Task: estimate the rMS-RPBEl result for Ba2VO3 (C2/m).
Answer: largest spin moment on one atom 2.388 μB

Task: estimate the MACE-MPA-0 (machine-learned potential) result for Nb7Pb (I4/mmm).
Answer: shear modulus (Hill average) 37.69 GPa, Young's modulus (Hill average) 105.5 GPa, elastic constant C11 222.7 GPa, elastic constant C12 167.4 GPa, elastic constant C13 146.3 GPa and elastic constant C33 216.7 GPa

Q: What does PBEsol give for InB4AsPSb3 (P1)?
A: The volume is 17.8 Å³ per atom.

Q: What does PBEsol give for Ga4AlBP6 (P3m1) (remark: doubtful)?
A: The static dielectric constant is 12.1.

Task: estimate the PBEsol result for Nb3Ru4Al (R-3m).
Answer: bulk modulus 252 GPa

Task: estimate the MACE-MPA-0 (machine-learned potential) result for ScPO4 (scandium phosphate) (P6_222).
Answer: formation energy -3.00 eV per atom

Q: What does PBE0-1/3 give for Cd3Hg2Se4Te (Imm2)?
A: The volume is 30.0 Å³ per atom.

Task: estimate the MACE-MPA-0 (machine-learned potential) result for Co3Ni (R-3m) ((0001) biaxial strain, ε = +3%).
Answer: energy relative to the unstrained cell 23.46 meV/atom and mean in-plane stress, positive in tension 10.60 GPa

Measurements on COS (R3m) find a highest zone-centre phonon of 2004 cm⁻¹ (film, 65 K, infrared transmission at normal incidence).
Q: What does rVV10 give for COS (carbonyl sulfide) (R3m) (remark: without LO-TO splitting)?
A: The highest zone-center phonon frequency is 1963 cm⁻¹.

Q: What does r2SCAN+D4 give for AgH2OCl (Pmma)?
A: The volume is 13.6 Å³ per atom.

Q: What does vdW-DF2 give for Sn2Ge3Se5 (Immm) (-3% biaxial strain in the (001) plane)?
A: The volume is 26.9 Å³ per atom.

Q: What does HSE06 give for SnPb2STe2 (C2/m)?
A: The calculated smallest direct gap is 0.432 eV.